First-principles data

GGA-PBEsol gives a (110)-oriented surface of LiAsSe₂ (space group #12) (16.3-Å-thick slab) a calculated lowest direct band-gap energy E_dir of 0.263 eV. When bulk LiAsSe2 (Cc) is measured, the band gap is 1.11 eV (powder).

DFT-LDA predicts that Sc₂YInO₆ (space group #146) has a density of 5.333 g/cm³, a mean NN distance of 2.066 Å, a unit-cell parameter a of 5.432 Å, a lattice parameter c of 14.24 Å, an average nearest-neighbor distance around In (CN = 6) of 2.191 Å and an average nearest-neighbor distance around Y (CN = 6) of 2.257 Å.

PET-OMAD-S (machine-learned potential) gives a (101)-oriented surface of C16 Al₂Cu (5.7-Å-thick slab) a specific surface energy of 1.24 J/m^2.

GGA-PBEsol gives AlB₃N₃P (space group #8) a smallest interatomic separation of 1.395 Å.

PBEsol0 predicts that the neutral point defect Va(C) (site 3 of 4) in SnSi₅C₆ (space group #146) (24-atom simulation cell) has a calculated largest eigenvalue gap in the neighborhood of the Fermi level of 1.706 eV and a calculated gap between the highest occupied and lowest unoccupied levels of 0.000 eV.

DFT-LDA gives ZrFe₆Si₆ (space group #191) (remark: not the ground state) a net magnetization of 0.47 μ_B/atom.

MS2 gives a (0001)-oriented surface of hexagonal close-packed ruthenium (4.2-Å-thick slab) a calculated band gap of 0.00 eV. Measurements on bulk Ru (P63/mmc) find a band gap of 0 eV (a metal, no gap).

PW91 gives the (001) surface of rock-salt TiN (space group Fm-3m) (12.6 Å film) an average DOS within approximately ±0.2 eV of the Fermi level of 0.354 states/eV per atom.

GGA-PBE gives a (110)-oriented surface of rocksalt hafnium nitride (space group #225) (6.4-Å-thick slab) a specific surface energy of 2.68 J/m^2.

HSE06@PBE gives a (010)-oriented surface of scotlandite (lead sulfite) (5.3-Å-thick slab) an electron affinity (EA) of 2.56 eV.

GGA-PBEsol predicts that HfTiO4 (space group Pc) has a unit-cell parameter a of 4.933 Å, a unit-cell edge length b of 4.946 Å, a lattice parameter c of 5.313 Å, a density of 7.490 g/cm³, a mean NN distance of 1.908 Å and a lattice angle β of the conventional cell of 96.69 °. Experimentally, HfTiO4 (Pbcn) has a density of 7.21 g/cm³.

r2SCAN meta-GGA gives BiCuSeO (space group #129) (remark: doubtful: it includes the strain energy of another functional's geometry) a formation energy per atom of -0.75 eV/atom.

DFT-LDA gives a (100) surface slab of WMoGe₂Si₂ (roughly 8 angstroms thick, using the ordered phase's crystallographic axes, outermost germanium atoms replaced by tin) an average DOS within approximately ±0.2 eV of the Fermi level of 0.584 states/eV per atom.

MACE-MPA-0 (machine-learned potential) predicts that aluminum tetraoxycarbide (space group #36) has a formation energy per atom of -2.43 eV/atom. Measurements on it find a formation enthalpy of -2303 kJ/mol (powder, 298.15 K, vapour pressure measurements).

GGA-PBEsol predicts that a (110)-oriented surface of Heusler Ru₂FeSn (8.7-Å-thick slab) has an E_vac − E_F of 4.66 eV.

MACE-MPA-0 (machine-learned potential) gives the point defect Pb(Re) in Ti₂ReB₂ (space group #127) (1/6 substitution) a ΔE_sub of 3.08 eV.